Computed values

With DFT (LDA), we obtain for the (11-20) surface of rhombohedral ordered NaCl0.5Br0.5 (space group R-3m, no. 166) (15.9-Å-thick slab) a theoretical VBM–CBM gap of 3.90 eV. With r²SCAN+rVV10, we obtain for tetragonal MoVO5 (space group P4/n, no. 85) a theoretical VBM–CBM gap of 0.68 eV. As measured, MoVO5 (P4/n) has an optical gap of 0.9 eV (direct allowed plot, lower of two edges, photoacoustic spectroscopy). Calculations on the (010) surface of monoclinic AlGa3P2As2 (space group Cm, no. 8) (9.8-Å-thick slab) with RPBE yield a theoretical VBM–CBM gap of 0.93 eV. With PBE+D3(BJ), we obtain for a 2D slab of monoclinic CdGeI4 (space group Pm, no. 6) (layer count 3) a theoretical VBM–CBM gap of 1.86 eV. Calculations on the (001) surface of rutile HfO2 (space group P42/mnm, no. 136) (8.0-Å-thick slab) with HSE06@PBE yield a theoretical VBM–CBM gap of 4.77 eV. In experiments on bulk HfO2 (amorphous), the band gap is 5.7 eV (electron energy loss spectroscopy). With HSEsol, we obtain for a 2D slab of 1T-SnSe2 (space group P-3m1, no. 164) (layer count 3) a theoretical VBM–CBM gap of 1.22 eV. Experiment gives bulk SnSe2 (P-3m1) a band gap of 1.2 eV (300 K, optical absorption). With rSCAN, we obtain for β-HGaO2 (space group Pmn21, no. 31) a theoretical VBM–CBM gap of 3.54 eV. When HGaO2 (Pnma) is measured, the band gap is 4.9 eV (nanostructure, UV-vis absorption). Calculations on the (100) surface of tetragonal WHfTe8 (space group P422, no. 89) (19.8-Å-thick slab) with DFT-PBEsol yield a theoretical VBM–CBM gap of 0.00 eV. Calculations on Cs4HfZrI12 (space group R-3m) with HSE06@PBE yield a theoretical VBM–CBM gap of 2.99 eV. Calculations on the (100) surface of HfMoN2 (space group Pnnm) (5.0 Å film) with DFT-PBEsol yield a theoretical VBM–CBM gap of 0.00 eV. With WC, we obtain for orthorhombic ZnMg3S2Se2 (space group Fmm2, no. 42) a theoretical VBM–CBM gap of 2.34 eV. Calculations on the (10-10) surface of alpha-NaS (4.4-Å-thick slab) with DFT-PBEsol yield a theoretical VBM–CBM gap of 1.04 eV. Calculations on the (100) surface of orthorhombic AlGa2AsSb2 (space group Imm2, no. 44) (6.4-Å-thick slab) with HSE06@PBE yield a theoretical VBM–CBM gap of 0.60 eV. Calculations on trigonal ordered Cd0.5Zn0.5S (space group P3m1, no. 156) with HSE06@PBE yield a theoretical VBM–CBM gap of 2.35 eV. With DFT-PBE, we obtain for trigonal PbBr2 (space group P-3m1, no. 164) a theoretical VBM–CBM gap of 2.43 eV. Measurements on PbBr2 (Pnma) find an optical gap of 3.97 eV (8 K, polarized reflectance). With DFT-HSE06, we obtain for the (11-20) surface of rhombohedral ScLiTe2 (space group R3m, no. 160) (4.6-Å-thick slab) a theoretical VBM–CBM gap of 2.62 eV. With DFT-PBEsol, we obtain for YScNb2O8 (space group P2) a theoretical VBM–CBM gap of 3.48 eV. Calculations on the (11-20) surface of trigonal Ge3Si2C3 (space group P3m1, no. 156) (8.2-Å-thick slab) with PW91 yield a theoretical VBM–CBM gap of 0.00 eV. Calculations on the (001) surface of rock-salt RbCl (space group Fm-3m) (16.4 Å film) with DFT (LDA) yield a theoretical VBM–CBM gap of 4.57 eV. Measurements on bulk RbCl (NaCl type, Fm-3m) find a band gap of 8.2 eV. With DFT (LDA), we obtain for monoclinic ordered Sn0.1Si0.9 (space group Cm, no. 8) a theoretical VBM–CBM gap of 0.00 eV. With HSE06@PBE, we obtain for cubic perovskite CdCsCl3 a theoretical VBM–CBM gap of 3.05 eV. In the lab, CdCsCl3 (P63/mmc) shows an optical gap of 4.75 eV (optical absorption). With LDA+U, we obtain for tetragonal SnTiPb2O6 (space group I4mm, no. 107) a theoretical VBM–CBM gap of 2.10 eV. Calculations on the (111) surface of cubic Ag2O (space group Pn-3m) (10.9 Å film) with HSEsol yield a theoretical VBM–CBM gap of 1.48 eV. As measured, bulk Ag2O (Pn-3m) has a band gap of 1.2 eV. With GW (G0W0@PBE), we obtain for WMo3Se4S2Te2 (space group Pm) a theoretical VBM–CBM gap of 1.03 eV.